DFT results

crystal & space group & case & functional & remark & calculated smallest direct gap [eV] & lab value \\
\hline
InYBa$_2$Se$_5$ & Cmc2$_1$, no. 36 & -1% isotropic strain within the (001) plane & HSE06@PBE & - & 2.050 & unstrained InYBa2Se5 (Cmc21): band gap 2.31 eV (powder, diffuse reflectance) \\
antifluorite Be$_2$C & - & +1.6% isotropic strain within the (110) plane & GW (G₀W₀@LDA) & - & 5.058 & - \\
CuScO2 & R-3m & on the lattice of CuInO2 & HSE03+SOC & - & 3.460 & unstrained CuScO2 (3-layer polytype, R-3m): optical gap 3.88 eV (powder, UV-vis absorption spectra) \\
TeBr$_2$ & P4$_2$/mnm, no. 136 & - & r2SCAN+D4 & - & 1.004 & - \\
TiSrO$_3$ & P4mm, no. 99 & in the BaTiO$_3$ lattice & HSE06 & - & 3.957 & unstrained TiSrO3 (cubic perovskite, Pm-3m): smallest direct gap 3.75 eV \\
Zn$_3$CdS$_4$ & P$\bar{4}$3m, no. 215 & - & PBEsol & - & 1.717 & Cd0.25Zn0.75S (alloy, P63mc): band gap 3.2 eV (film, optical absorption) \\
kyanite (Al$_2$SiO$_5$) & - & - & PBE0 & - & 8.050 & band gap 9.4 eV (kyanite, 300 K, normal-incidence specular reflectance) \\
gamma-HAlO$_2$ & Cmc2$_1$, no. 36 & +0.8% isotropic strain within the (010) plane & HSE06@PBE & - & 7.183 & - \\
full-Heusler NbFe2Al & Fm-3m & - & GW (G₀W₀@PBEsol) & doubtful: the step to a band edge, which was taken from another method's bands, may not hold here & 0.247 & - \\
MoWO$_6$ & P4/mmm, no. 123 & - & LAK & - & 0.678 & - \\
B$_4$P$_2$AsSb & Pmm2, no. 25 & +1% uniaxial deformation along [001] & GLLB-SC & - & 1.183 & - \\
AlInN$_2$ & C2, no. 5 & in the GaAlN$_2$ lattice & HSE06@PBE & - & 3.112 & Al0.5In0.5N (alloy, wurtzite, P63mc): optical gap 2.56 eV (film, sputtered on sapphire, degenerate n-type 10^20-10^21 cm-3, Burstein-Moss shifted) \\